DFT-PBEsol run on trigonal ZnHgCdTe3 (space group P3m1) finished: formation enthalpy = -0.30 eV/atom
DFT-PBE run on trigonal ordered HgS0.25Se0.5Te0.25 (space group P3m1) (remark: doubtful: it includes the strain energy of another functional's geometry) finished: formation enthalpy = -0.18 eV/atom
DFT-PBE run on trigonal ordered W0.5Mo0.5N (space group P-3m1) (remark: doubtful: it includes the strain energy of another functional's geometry) finished: formation enthalpy = -0.30 eV/atom
PBE+D3(BJ) run on monoclinic Cu5Na3O4 (space group Cm) (remark: doubtful: it includes the strain energy of another functional's geometry) finished: formation enthalpy = -0.76 eV/atom
MACE-MPA-0 (machine-learned potential) run on trigonal ordered Mg0.2Zn0.8O (space group P3m1), ordered P3m1 structure with 10% unlike-atom pairs finished: formation enthalpy = -1.81 eV/atom
DFT-PBEsol run on monoclinic Sn2Pb (space group P2) finished: formation enthalpy = 0.02 eV/atom
DFT-r2SCAN run on hexagonal ordered Sn0.5Ge0.5 (space group P63mc) (remark: doubtful: it includes the strain energy of another functional's geometry) finished: formation enthalpy = 0.04 eV/atom
rev-vdW-DF2 run on orthorhombic ordered Mo0.75W0.25Se2 (space group Imm2) finished: formation enthalpy = -0.65 eV/atom
DFT (LDA) run on orthorhombic HfSrO3 (space group Cmcm) (remark: doubtful: it includes the strain energy of another functional's geometry) finished: formation enthalpy = -3.71 eV/atom [experiment: HfSrO3 (Pnma): formation enthalpy -1784 kJ/mol, or -3.697 eV/atom (298 K, Kubaschewski's thermochemical tables)]
DFT-PBEsol run on trigonal HgCd5Se6 (space group P-3m1) finished: formation enthalpy = -0.40 eV/atom
DFT-PBEsol run on Na3TaNb2O9 (space group Amm2) finished: formation enthalpy = -2.63 eV/atom
PBE+U run on tetragonal Ni2YSrO5 (space group P4/mmm) finished: formation enthalpy = -2.33 eV/atom
DFT (LDA) run on hexagonal Si2CGe (space group P-6m2) (remark: doubtful: it includes the strain energy of another functional's geometry) finished: formation enthalpy = 1.28 eV/atom
PET-OMat-S (machine-learned potential) run on hexagonal PbSrP (space group P-6m2) finished: formation enthalpy = -0.42 eV/atom
DFT-PBEsol run on trigonal ZrHf2Se3Te3 (space group P3m1) (remark: doubtful: it includes the strain energy of another functional's geometry) finished: formation enthalpy = -1.06 eV/atom
r2SCAN+D3(BJ)-ATM run on trigonal ZrSiC2 (space group P3m1) (remark: doubtful: it includes the strain energy of another functional's geometry) finished: formation enthalpy = -0.14 eV/atom